Simulation summary

Crystal & Symmetry & measured & Functional & Bandgap computed using r2SCAN with SOC [eV] \\
\hline
Zn5Se4S & I-4 & ZnS0.2Se0.8 (P63mc): band gap 2.84 eV (nanostructure, UV-vis absorption edge) & r2SCAN with spin-orbit coupling & 1.97 \\
tetragonal In$_2$GeS & I-42d, No. 122 & - & r2SCAN with spin-orbit coupling & 0.32 \\